DFT results

With PET-OMat-S (machine-learned potential), we obtain for Pb$_{2}$Ge$_{3}$ (R3m) a shear modulus (Hill average) of 17.96 GPa, a Young's modulus (Hill average) of 46.77 GPa, an elastic constant C11 of 68.12 GPa, an elastic constant C12 of 26.34 GPa, an elastic constant C13 of 23.14 GPa and an elastic constant C33 of 73.70 GPa. With PET-MAD-S 1.6+D3(BJ) (machine-learned potential), we obtain for ordered HfSe$_{1.25}$S$_{0.75}$ (Pm) a shear modulus (Hill average) of 20.41 GPa, a Young's modulus (Hill average) of 50.89 GPa and a Poisson's ratio (Hill average) of 0.247. With MACE-MPA-0 (machine-learned potential), we obtain for MgHgZn$_{2}$O$_{4}$ (I-42m) a shear modulus (Hill average) of 31.42 GPa, a Young's modulus (Hill average) of 85.71 GPa, an elastic constant C11 of 124.5 GPa, an elastic constant C12 of 96.15 GPa, an elastic constant C13 of 94.03 GPa and an elastic constant C33 of 128.6 GPa. Calculations on MgCd$_{3}$ZnS$_{3}$Se$_{2}$ (P1) (P1 chemical order, 47% hetero-pairs) with SevenNet-0 (machine-learned potential) yield a shear modulus (Hill average) of 15.79 GPa, a Young's modulus (Hill average) of 42.89 GPa, a highest zone-centre vibration of the computed cell of 312.5 cm⁻¹, an energy relative to the Cm order with 37% unlike pairs of -13.71 meV/atom, a Poisson's ratio (Hill average) of 0.358 and a longitudinal speed of sound in a polycrystal of 4.024 km/s. Calculations on Li$_{2}$TaO$_{3}$ (C2/m) (atomic ordering with C2/m symmetry) with SevenNet-l3i5 (machine-learned potential) yield a shear modulus (Hill average) of 43.83 GPa, a Young's modulus (Hill average) of 110.5 GPa, a Poisson's ratio (Hill average) of 0.261, a longitudinal speed of sound in a polycrystal of 4.500 km/s, a transverse speed of sound in a polycrystal of 2.561 km/s and an elastic Debye temperature of 392.6 K. Calculations on Fr2HfH6 (P-3m1) with PET-MAD-S 1.6+D3(BJ) (machine-learned potential) yield a shear modulus (Hill average) of 6.39 GPa, a Young's modulus (Hill average) of 16.53 GPa, an elastic constant C11 of 23.84 GPa, an elastic constant C12 of 6.63 GPa, an elastic constant C13 of 11.58 GPa and an elastic constant C33 of 14.66 GPa. Calculations on ZnFe$_{2}$CrO$_{6}$ (R3) with MACE-MPA-0 (machine-learned potential) yield a shear modulus (Hill average) of 51.66 GPa, a Young's modulus (Hill average) of 137.8 GPa, an elastic constant C11 of 229.5 GPa, an elastic constant C12 of 110.4 GPa, an elastic constant C13 of 84.36 GPa and an elastic constant C33 of 227.4 GPa. Calculations on zinc-blende cadmium selenide with DFT-LDA yield a shear modulus (Hill average) of 15.70 GPa, a Young's modulus (Hill average) of 43.19 GPa, a Poisson's ratio (Hill average) of 0.375, a longitudinal speed of sound in a polycrystal of 3.707 km/s and a transverse speed of sound in a polycrystal of 1.656 km/s. Measurements on CdSe (F-43m) find a Young's modulus of 53 GPa (film, on GaSb (211)B substrate, nanoindentation). Measurements on CdSe (P63mc) find a shear modulus of 15.3 GPa, a Poisson's ratio of 0.37, a longitudinal speed of sound of 3.68 km/s (polycrystal, 295 K, ultrasonic pulse-echo) and a transverse speed of sound of 1.54 km/s (single crystal, 300 K, piezoelectrically active shear mode). With PET-OMat-S (machine-learned potential), we obtain for FeCoB$_{2}$ (Amm2) a shear modulus (Hill average) of 143.9 GPa, a Young's modulus (Hill average) of 368.5 GPa, a Poisson's ratio (Hill average) of 0.280, a longitudinal speed of sound in a polycrystal of 8.089 km/s, a transverse speed of sound in a polycrystal of 4.469 km/s and an elastic Debye temperature of 745.7 K. Calculations on ScWMo$_{4}$ (C2/m) with PET-MAD-S 1.6 (machine-learned potential) yield a shear modulus (Hill average) of 94.40 GPa, a Young's modulus (Hill average) of 241.2 GPa, a Poisson's ratio (Hill average) of 0.278, a longitudinal speed of sound in a polycrystal of 5.444 km/s, a transverse speed of sound in a polycrystal of 3.022 km/s and an elastic Debye temperature of 394.4 K. With MACE-MPA-0 (machine-learned potential), we obtain for CoIn4Ni8 (C2/m) a shear modulus (Hill average) of 44.10 GPa, a Young's modulus (Hill average) of 119.4 GPa, a Poisson's ratio (Hill average) of 0.354, a longitudinal speed of sound in a polycrystal of 4.603 km/s, a transverse speed of sound in a polycrystal of 2.190 km/s and an elastic Debye temperature of 306.4 K. Calculations on C$_{24}$H$_{15}$BiF$_{6}$O$_{8}$S$_{8}$ (P-1) with rVV10 yield a shear modulus (Hill average) of 8.58 GPa, a Young's modulus (Hill average) of 23.11 GPa and a Poisson's ratio (Hill average) of 0.347. Calculations on In3P2Sb (I4/mmm) with MACE-MPA-0 (machine-learned potential) yield a shear modulus (Hill average) of 27.14 GPa, a Young's modulus (Hill average) of 70.98 GPa, an elastic constant C11 of 99.08 GPa, an elastic constant C12 of 57.74 GPa, an elastic constant C13 of 28.11 GPa and an elastic constant C33 of 127.8 GPa. With PET-MAD-S 1.6 (machine-learned potential), we obtain for KSnP (P6$_{3}$mc) a shear modulus (Hill average) of 19.89 GPa, a Young's modulus (Hill average) of 49.11 GPa, an elastic constant C11 of 62.60 GPa, an elastic constant C12 of 18.08 GPa, an elastic constant C13 of 17.63 GPa and an elastic constant C33 of 47.96 GPa. Calculations on TaCu$_{4}$Al$_{3}$ (P4/mmm) with r2SCAN meta-GGA yield a shear modulus (Hill average) of 79.25 GPa, a Young's modulus (Hill average) of 202.8 GPa, an elastic constant C11 of 231.5 GPa, an elastic constant C12 of 114.2 GPa, an elastic constant C13 of 126.1 GPa and an elastic constant C33 of 189.6 GPa. With r2SCAN meta-GGA, we obtain for GaSc$_{3}$N$_{3}$As (P3m1) (in the unit cell of GaIn$_{3}$N$_{3}$As) a shear modulus (Hill average) of 17.71 GPa, a Young's modulus (Hill average) of 49.92 GPa, an elastic constant C11 of 140.5 GPa, an elastic constant C12 of 64.88 GPa, an elastic constant C13 of 65.28 GPa and an elastic constant C33 of 157.1 GPa.